Calculated properties

| Compound | Space group | System | Method | Result | observed |
|---|---|---|---|---|---|
| Zn3Al | R-3m, No. 166 | - | SevenNet-0 (machine-learned potential) | ΔHf -0.01 eV/atom | - |
| fluorite-type NiSi2 | - | Re-on-Ni substitution (ReNi), 1/8 substitution | rMS-RPBEl | density of electronic states g(E) within roughly 0.4 eV on either side of the Fermi level 0.271 states/eV per atom | - |
| B5N2P2As | I-4m2, No. 119 | - | PET-OMAD-S (machine-learned potential) | ΔHf -0.21 eV/atom | - |
| sinoite (Si2N2O) | - | - | r²SCAN | lattice constant a 8.885 Å; cell parameter along the b axis 5.501 Å; lattice parameter c 4.856 Å | a = 8.891, b = 5.478, c = 4.83 Å (diffraction, on the paper's own axes) |